First-principles data

[HSE06@PBE] GaAlBAs3 [P3m1], (11-20) face, film thickness 5.8 Å: calculated minimum vertical band gap = 0.925 eV
[DFT-HSE06] GeSi5 [Imm2]: calculated minimum vertical band gap = 1.705 eV
[DFT-PBEsol] Ta2O5 [Cmmm], (110) face, film thickness 11.1 Å: calculated minimum vertical band gap = 2.779 eV [measured: bulk Ta2O5 (Amm2): band gap = 4.0 eV (powder, diffuse reflectance)]
[RPBE] LaY2LuO6 [P3m1], (11-20) face, film thickness 7.4 Å: calculated minimum vertical band gap = 3.274 eV
[DFT-HSE06] MgGeAs2 [I-42d], (110) surface, 6.3 Å film: calculated minimum vertical band gap = 0.995 eV
[HSE06@PBE] InGa2PAs2 [Imm2], (100) surface, 8.1 Å film: calculated minimum vertical band gap = 1.865 eV
[DFT-PBEsol] AlBN2 [P3m1], (11-20) face, film thickness 7.1 Å: calculated minimum vertical band gap = 2.498 eV
[DFT-PBE] β-GaN, (110) face, film thickness 8.1 Å: calculated minimum vertical band gap = 1.757 eV [measured: bulk GaN (zincblende, F-43m): band gap = 3.28 eV]